Calculated properties

Within HSE06+D3(BJ), HfTiZr2S8 [C2] is found to have a computed direct gap Eg,dir of 1.567 eV. HfAg₂Cs₂S₄ [C222, orthorhombic] was studied in DFT (r2SCAN), where its computed direct gap Eg,dir equals 2.973 eV. Within DFT (r2SCAN), W₂ZnY₂Pb₂O₁₂ [R-3, rhombohedral] (+1% equibiaxial strain in (0001), other strain components zero) is found to have a computed direct gap Eg,dir of 2.950 eV. Within hybrid DFT (HSE06), BeSe₂ [Pnnm, orthorhombic] is found to have a computed direct gap Eg,dir of 1.336 eV. Within rSCAN, HfCa₂O₄ [I4/mmm, tetragonal] is found to have a computed direct gap Eg,dir of 4.441 eV. Within GW (G0W0 from LDA), Ba2TlPCl2 [P-6m2] (-2.25% uniaxial strain along [1-100]) is found to have a computed direct gap Eg,dir of 1.386 eV. alpha-MoO3 [Pnma] (+2.4% biaxial strain in the (010) plane, other dimensions held) was studied in hybrid DFT (HSE06), where its computed direct gap Eg,dir equals 4.472 eV. In experiments on MoO3 (orthorhombic alpha-MoO3, Pnma), the smallest direct gap is 3.2 eV (nanostructure, diffuse reflectance spectroscopy). HgPbCdMgSe₄ [I-4, tetragonal] was studied in GLLB-SC, where its computed direct gap Eg,dir equals 2.384 eV. Mo3WO12 [Cm] was studied in LC-ωPBE, where its computed direct gap Eg,dir equals 8.316 eV and its median ħω of optical transitions equals 13.47 eV. Within HISS, BaF₂ [P4/nmm, tetragonal] is found to have a computed direct gap Eg,dir of 9.436 eV. When BaF2 (fluorite, Fm-3m) is measured, the smallest direct gap is 11.0 eV (single crystal, Γ15-Γ1 interband transition, above exciton peak, reflection spectra). Within hybrid DFT (HSE06), SrB6 [Pm-3m] is found to have a computed direct gap Eg,dir of 0.434 eV, a Hill shear modulus of 118.3 GPa, an aggregate Young's modulus Y (VRH) of 282.6 GPa, an elastic tensor component C11 of 439.2 GPa, an elastic tensor component C12 of 11.33 GPa and an elastic tensor component C44 of 77.84 GPa. Measurements on it find a band gap of 1.0 eV (cubic hexaboride (CaB6 type), 20 K, ARPES). Within SCAN0, C4Cl6 [C2/m] is found to have a computed direct gap Eg,dir of 6.683 eV. C₁₀H₆Se₂ [P-1, triclinic] (with the lattice vectors of C₁₀H₆S₂) was studied in EV93, where its computed direct gap Eg,dir equals 2.502 eV. GaIn₇Se₄S₄ [P3m1, trigonal] (under an applied pressure of 2 GPa) was studied in GW (G0W0 from PBEsol), where its computed direct gap Eg,dir equals 1.288 eV. Within HISS, ZnI₂ [R-3m, rhombohedral] is found to have a computed direct gap Eg,dir of 3.308 eV. Experimentally, ZnI2 (I41/acd) has a band gap of 4.75 eV. Within hybrid DFT (HSE06), CaBaGeS₄ [P2₁/m, monoclinic] (uniaxially strained by -3% along [100]) is found to have a computed direct gap Eg,dir of 3.771 eV.